First-principles data

WC [P63mc] / RPBE / average DOS within approximately ±0.2 eV of the Fermi level 0.233 states/eV per atom
Sn₂CO₆ [C222, no. 21] / PBEsol / V/N 16.4 Å3/atom
ScBSb₂ [Amm2, no. 38] / SevenNet-0 (machine-learned potential) (remark: without LO-TO splitting) / highest phonon wavenumber at q = 0 (without LO–TO splitting) 592 1/cm
RuNiAl2 [P4/mmm], -0.5% uniaxial strain along [100] / PET-OMat-S (machine-learned potential) / lowest zone-center optical phonon frequency (negative if imaginary) 161.6 1/cm
CuCo₂ [P3̄m1, no. 164] / EAM (force field) / V/N 11.4 Å3/atom
ordered Na₀.₇₅Li₀.₂₅S [P3̄m1, no. 164], +2.4% (0001) biaxial strain / PBEsol / strain energy per atom 5.326 meV atom⁻¹ / mean in-plane stress (negative in compression) 1.772 GPa
ZrPtSi [Pnma, no. 62], +1.5% (001) biaxial strain / PBEsol / V/N 16.4 Å3/atom; vs measured: unstrained ZrPtSi (Pnma): volume 16.17 Å³/atom (295 K, diffraction)
CdCo₂SnO₆ [R3, no. 146] / PBEsol+U / direction-averaged hole mass mh (harmonic mean) 2.419 m0
BaCrSb₂ [I4/mmm, no. 139], uniaxially strained by -1.2% along [100] / PBE / unit-cell parameter c 25.10 Å / mass density 5.963 g/cc / mean nearest-neighbour (NN) spacing 3.031 Å / shortest Sb–X distance (X in the first shell) 2.742 Å / distance from antimony to the furthest atom in its first coordination sphere 3.099 Å / average lateral strain 0.404 %
BaPtP [P213], on the lattice of BaPtAs / PBEsol / average DOS within approximately ±0.4 eV of the Fermi level 0.425 states/eV per atom
Mg₂ScNbO₆ [Pmm2, no. 25] / r²SCAN (remark: doubtful: it includes the strain energy of another functional's geometry) / formation energy -2.83 eV/atom
BaLiTeF [P4/nmm, no. 129] / SevenNet-l3i5 (machine-learned potential) / GH 16.41 GPa / VRH Young's modulus 42.02 GPa / stiffness matrix element C11 63.60 GPa / stiffness matrix element C12 14.46 GPa / stiffness matrix element C13 23.66 GPa / stiffness matrix element C33 39.69 GPa
fcc nickel / PBEsol / V/N 10.4 Å3/atom; vs measured: volume 10.94 Å³/atom (diffraction)
diamond cubic Si [Fd-3m] / PBEsol / compression modulus 94 GPa; vs measured: bulk modulus 98 GPa (cubic diamond, 298 K)
HfSnS₄ [P3m1, no. 156] / PBE+D3(BJ) / formation energy -1.11 eV/atom
eta2-AlCu, (001) in-plane biaxial strain of +2.4%, no out-of-plane cell relaxation / EAM (force field) / strain energy per atom 17.03 meV atom⁻¹ / mean in-plane stress (negative in compression) 6.931 GPa
LiAgCl₂ [Pmn2₁, no. 31] / PBE / formation energy -1.17 eV/atom
Sn5SbAs6 [Cm], on the lattice of Bi5SbAs6 / LDA / average DOS within approximately ±0.4 eV of the Fermi level 0.444 states/eV per atom
rock-salt titanium nitride / r²SCAN / stiffness matrix element C44 177.7 GPa; vs measured: C44 170 GPa (cubic)
TiCo [Pm3̄m, no. 221] / PBEsol (remark: not the ground state) / average DOS within approximately ±0.2 eV of the Fermi level 1.066 states/eV per atom / average band velocity magnitude at EF 3.224 10⁵ m/s / spin polarization P close to the Fermi level 16.32 % / stiffness matrix element C11 228.0 GPa / stiffness matrix element C12 150.8 GPa / stiffness matrix element C44 64.73 GPa; vs measured: C11 203 GPa (rectangular parallelepiped resonance), C12 129 GPa (rectangular parallelepiped resonance), C44 68 GPa (rectangular parallelepiped resonance)
cubic cadmium sulfide [F4̄3m, no. 216] / PBEsol (remark: doubtful) / total (electronic + ionic) dielectric constant 9.9; vs measured: CdS (P63mc): static permittivity 8.9 (300 K)
MgZn₂Se₃ [Imm2, no. 44], uniaxially strained by +4.5% along [001] / WC / electron effective mass m* 0.12 m0
Mg₂Zn₂TeSe₃ [Fmm2, no. 42], (001) in-plane biaxial strain of +1.5%, no out-of-plane cell relaxation / PBE+D3(BJ) / electron effective mass m* 0.13 m0
NbW₃S₈ [P6̄m2, no. 187], uniaxially strained by +2% along [0001] / PBE+D3(BJ) / lattice constant a 3.186 Å / unit-cell parameter c 24.57 Å / mass density 6.925 g/cc / mean nearest-neighbour (NN) spacing 2.422 Å / shortest W–X distance (X in the first shell) 2.415 Å / distance from tungsten to the furthest atom in its first coordination sphere 2.415 Å